Simulation summary

At the DFT (LDA) level, the (110) surface of chalcopyrite ZnSnP₂ (I4̄2d) (film thickness 5.9 Å) shows an ionization potential of 5.33 eV. Measurements on ZnSnP2 (I-42d) find an ionisation energy of 5.2 eV.
According to revTPSS, Hg substituting for Ga in GaAlN2 (Pmc21) (1 in 8) has a net μ_spin per cell of 1 Bohr magnetons and a maximum spin magnetic moment on a single atom of 0.188 Bohr magnetons.
At the DFT (LDA) level, the (112̄0) surface of GaAlNAs (P3m1) (film thickness 7.0 Å) shows a calculated minimum direct band gap of 0.901 eV.
According to MACE-MPA-0 (machine-learned potential), the (112̄0) surface of h-MgO (film thickness 5.2 Å) has a γ_surf of 1.11 J m-2. Experimentally, MgO (Fm-3m) has a mean surface energy of 1 J/m² (298 K).
According to DFT-PBEsol, KH₂N (P4₂/ncm) has an average volume per atom of 12.4 Å³ per atom. Experiment gives KH2N (P21/m) a volume of 13.86 Å³/atom (diffraction).
At the DFT-PBEsol level, HfTiN2 (P3m1) shows a lattice constant a of 3.096 angstrom and a lattice parameter c of 15.01 angstrom.
At the Stillinger-Weber (force field) level, Cd₂STe (P3m1) shows a bulk modulus B0 of 49 GPa.
According to EAM (force field), Co2CuAl (C2/c) has a wavenumber of the lowest-lying optical phonon at the Brillouin zone centre (negative if imaginary) of 102.1 cm⁻¹.
At the PBE+D3(BJ) level, substitutional Cl on the Se site (Cl_Se) in tantalum selenide TaSe₂ (P6₃/mmc) (substitution level 1/16) shows an electronic DOS in a window of about ±0.4 eV centered on the Fermi energy of 0.565 states/eV per atom.
According to DFT-r2SCAN, the (100) surface of Au-Hg-Sn compound Au₉HgSn₂ (C2) (film thickness 8.8 Å) (remark: doubtful: it includes the strain energy of another functional's geometry) has a γ_surf of 0.50 J m-2.
At the WC level, the (101̄0) surface of Cu-Zn compound CuZn (R3̄m) (film thickness 4.5 Å) (remark: doubtful: it includes the strain energy of another functional's geometry) shows a γ_surf of 1.77 J m-2.
According to HSE06@PBE, GeSn₂N₄ (Pm) has a calculated widest DOS gap near the Fermi level EF of 1.447 eV and a calculated E_LUMO − E_HOMO of 1.447 eV.
At the DFT-r2SCAN level, a neutral vacancy on the P sublattice (V_P) (next to 1 Ga and 3 In) in In₂Ga₃P₃As₂ (Cm) (30-site supercell) (remark: doubtful) shows a net μ_spin per cell of 0.264 Bohr magnetons and a maximum spin magnetic moment on a single atom of 0.078 Bohr magnetons.
According to DFT-PBE, Heusler MnCo₂Ge has an electronic DOS in a window of about ±0.4 eV centered on the Fermi energy of 0.373 states/eV per atom, a spin polarization ratio near the Fermi energy of 68.25 % and a maximum spin magnetic moment on a single atom of 2.937 Bohr magnetons. When it is measured, the ordered moment is 3.61 μB (for Mn, spin moment, neutron scattering).
According to rev-vdW-DF2, the (100) surface of YNi₂B₂C (I4/mmm) (film thickness 3.5 Å) has a work function φ of 4.56 eV.
At the DFT-r2SCAN level, the (101̄0) surface of mercury telluride HgTe (P3₂21) (film thickness 9.6 Å) (remark: doubtful: it includes the strain energy of another functional's geometry) shows a γ_surf of 0.39 J m-2.